Simulation summary

- AgLi2LaP2 [P-3m1], on the lattice of NaLi2LaP2: LDA computed electronic band gap 0.29 eV
- Sr3AsBr3 [Pm-3m, #221]: SG4 lowest optical-branch frequency at the BZ center (negative for an imaginary mode) 30.54 cm-1, average ε<sub>∞</sub> 4.985, long-wavelength index of refraction (isotropic average) 2.233, birefringence (n<sub>e</sub> − n<sub>o</sub>) 0.000
- MnTe<sub>2</sub> [P-3m1, trigonal]: rVV10 mean atomic volume 26.8 Å^3/atom [observed: MnTe2 (Pa-3): volume 27.89 Å³/atom (diffraction)]
- BaPtTe [P-6m2, hexagonal]: LDA mean atomic volume 27.3 Å^3/atom
- CsGeSbBr<sub>6</sub> [P312, trigonal]: HSE06 computed E<sub>g</sub>^dir 3.523 eV
- LaZrZnCd [I4/mmm, tetragonal]: HSE06 (remark: without LO-TO splitting) ω<sub>max</sub>(Γ) 181 cm-1
- Ca<sub>2</sub>AgZn<sub>2</sub> [Immm, orthorhombic]: PBEsol+SOC N(E) within ~0.2 eV of E<sub>F</sub> 0.572 states/eV per atom
- ordered GaP<sub>0.25</sub>As<sub>0.75</sub> [P-4m2, tetragonal], in the Al<sub>4</sub>PAs<sub>3</sub> lattice: r²SCAN avg. NN distance r<sub>NN</sub> 2.428 Å, mean distance between the gallium site and the 4 closest atoms 2.436 Å